1. CaSn3Te4 (Pm-3m): PBEsol volume 31.1 Å³/atom
2. BaAgAuGa2 (Imm2): LDA computed band gap 0.00 eV
3. Mg2SSe (R-3m), +1% biaxial strain in the (0001) plane, other dimensions held: PBEsol (remark: without LO-TO splitting) highest zone-center phonon frequency 338 cm-1
4. AlIr$_{2}$TiY (I-4m2): HSE06 (remark: without LO-TO splitting) highest zone-center phonon frequency 364 cm-1
5. Ni$_{2}$ZrSi$_{2}$ (Fmmm): HSE06 volume 13.5 Å³/atom; vs lab value: Ni2ZrSi2 (I4/mmm): volume = 13.61 Å³/atom (diffraction)
6. PbSi$_{2}$Ge$_{3}$ (Imm2): PBEsol bulk modulus 63 GPa
7. TaZrSi$_{2}$Te$_{2}$ (Imma): SCAN+rVV10 density of states within about 0.4 eV of the Fermi level 0.303 states/eV per atom, energy of mixing from TaSiTe and ZrSiTe in the P4/nmm structure 11.09 meV/atom
8. Cu$_{3}$CaB (P4mm), fixed CaPd$_{3}$B cell: r2SCAN mean distance to the nearest neighbour 2.314 Å, mean distance from the Cu site to its first shell of neighbours 2.135 Å
9. BaAs$_{2}$Te$_{4}$ (R-3m): r2SCAN+rVV10 density 5.960 g/cm³, mean distance to the nearest neighbour 2.998 Å, lattice constant a 4.257 Å, lattice constant c 42.48 Å, mean distance from the As site to its 6 nearest neighbours 2.957 Å
10. AlIn$_{2}$ScN$_{4}$ (Pmm2): MS-PBEl (remark: doubtful) hole mass (harmonic mean over directions) 0.530 m_e
11. Li2Cd2PBi (R3m): LDA formation energy -0.29 eV/atom
12. Pd$_{2}$Co$_{2}$Sr$_{3}$BaN$_{2}$ (Fmmm), +1% equibiaxial strain in (010), other strain components zero: PBEsol density of states within about 0.2 eV of the Fermi level 0.440 states/eV per atom, energy relative to the unstrained cell 2.824 meV/atom, mean in-plane stress, positive in tension 2.176 GPa
13. Ti4PtLi (P4/mmm): HSE06 (remark: doubtful: it relaxed to a cell whose proportions differ from the given one's by over 8%) computed band gap 0.00 eV
14. Fe$_{3}$Si (Fm-3m), uniaxially strained by -1.2% along [110]: r2SCAN (remark: without LO-TO splitting) highest zone-center phonon frequency 355 cm-1
15. Sn2Ge3C (P3m1): MACE-MPA-0 (machine-learned potential) shear modulus (Hill average) 22.86 GPa, Young's modulus (Hill average) 61.05 GPa, elastic constant C11 88.61 GPa, elastic constant C12 47.79 GPa, elastic constant C13 41.32 GPa, elastic constant C33 121.8 GPa
16. CrRh3 (Pm-3m): PET-OMat-S (machine-learned potential) (remark: without LO-TO splitting) highest zone-center phonon frequency 215 cm-1
17. Sn$_{2}$InAu$_{2}$Sb (P-4m2): r2SCAN+SOC density of states within about 0.4 eV of the Fermi level 0.400 states/eV per atom
18. YPd (Cmcm): AM05 volume 21.6 Å³/atom
19. PtRh$_{2}$W$_{3}$ (P3m1): SevenNet-l3i5 (machine-learned potential) (remark: without LO-TO splitting) highest zone-center phonon frequency 207 cm-1
20. Ta2PdSb3 (P-4m2): HSE06 lowest optical phonon at the zone centre (negative if imaginary) 75.84 cm⁻¹
21. La2InSn (P4/mmm), on the lattice of La2InGa: HSE06 density of states within about 0.2 eV of the Fermi level 0.870 states/eV per atom, mean Fermi velocity 3.923 10⁵ m/s
22. CsHSe (Pm): LDA (remark: doubtful) hole mass (harmonic mean over directions) 0.808 m_e
23. MnSi$_{2}$ (P4/mmm): PBEsol volume 12.7 Å³/atom
24. FePdOTe (P4/nmm), at 3 GPa: PBEsol+SOC density of states within about 0.2 eV of the Fermi level 0.792 states/eV per atom, largest spin moment on one atom 2.752 μB, largest orbital moment on one atom, in size 0.032 μB
25. AgCuNb$_{4}$ (P4mm): vdW-DF3-opt1 density of states within about 0.4 eV of the Fermi level 0.826 states/eV per atom
26. zinc blende SiGe, uniaxially strained by +1.5% along [110]: PBEsol lowest optical phonon at the zone centre (negative if imaginary) 400.5 cm⁻¹
27. Sr2IrH5 (I4mm): SOGGA bulk modulus 47 GPa
28. AlZrSiN (P63mc): PBEsol formation energy -0.41 eV/atom
29. OsLiF$_{6}$ (R-3): r2SCAN volume 12.5 Å³/atom
30. Sn$_{9}$C (R3m): HISS density of states within about 0.2 eV of the Fermi level 0.095 states/eV per atom
31. GaBAsSb (Pmm2): LDA density of states within about 0.2 eV of the Fermi level 0.057 states/eV per atom, shear modulus (Hill average) 52.38 GPa, Young's modulus (Hill average) 130.9 GPa, Poisson's ratio (Hill average) 0.250, Vickers hardness (empirical estimate) 7.909 GPa, longitudinal speed of sound in a polycrystal 5.196 km/s
32. CuRh$_{2}$Ta (Fm-3m): PBEsol+DMFT largest lasting moment of a d shell in the paramagnet 0.017 μB, largest instantaneous moment of a d shell 1.214 μB, mass enhancement of the quasiparticles 1.056